First-principles data

3R-MoS₂, +1.5% axial strain in the [11-20] direction; LDA; strain energy Es: 2.435 meV/atom; applied uniaxial stress (σ > 0 for tension): 3.153 GPa
tetragonal Al₄P₃As [P-4m2]; PET-OMat-S (machine-learned potential); elastic stiffness coefficient c44: 57.75 GPa; ν (Hill average): 0.259; Vickers hardness (empirical model): 6.797 GPa; vL (polycrystal): 7.212 km/s; polycrystalline shear wave velocity: 4.113 km/s; elastic-constant Debye temperature TD: 489.3 K
trigonal GaAlAsSb [P3m1]; PBEsol (remark: without LO-TO splitting); ω_max(Γ): 351 cm-1
tetragonal ScTaO₄ [I4₁md]; r²SCAN; electron effective mass: 0.95 mₑ
tetragonal CoPt₂Pd₂ [I4mm], in the CoPt₂Ni₂ lattice; SevenNet-l3i5 (machine-learned potential) (remark: without LO-TO splitting); ω_max(Γ): 324 cm-1
monoclinic NiBi₂ [C2/m]; HSE06; atomic volume: 23.5 Å³ per atom
β-cristobalite-type GeO₂ [I-42d]; evGW@r²SCAN; theoretical minimum direct energy gap: 8.144 eV [measured: GeO2 (rutile, P42/mnm): band gap = 4.68 eV (10 K, optical absorption)]
monoclinic Al₄GaNPAs₃ [Cm]; r²SCAN+SOC; atomic volume: 19.5 Å³ per atom
rhombohedral Hf₂TaZr₃N₆ [R32]; PBEsol (remark: without LO-TO splitting); ω_max(Γ): 657 cm-1
tetragonal YNi₂Si₂ [I4/mmm]; HISS; atomic volume: 14.6 Å³ per atom [measured: volume = 14.97 Å³/atom (diffraction)]
trigonal SrMn₂Sb₂ [P-3m1], (0001)-plane biaxial strain: -1%; HISS (remark: not the ground state; doubtful: it relaxed to a cell whose proportions differ from the given one's by over 8%); net magnetization: 2.00 Bohr magnetons per atom
tetragonal BeO [P4₂/mnm]; MS-B86bl; theoretical Eg: 7.55 eV [measured: BeO (P63mc): band gap = 10.5 eV]
SnSi2P3 [P1]; r²SCAN+rVV10; theoretical Eg: 0.47 eV
SrGa2S2Se2 [Cccm]; HSE12; B0: 35 GPa
cubic MnNi₇ [Fm-3m]; TM (remark: doubtful: it includes the strain energy of another functional's geometry); formation enthalpy: -0.06 eV atom⁻¹
orthorhombic BaAg₂VS₄ [I222]; PBEsol; vL (polycrystal): 3.584 km/s; polycrystalline shear wave velocity: 1.607 km/s; elastic-constant Debye temperature TD: 191.5 K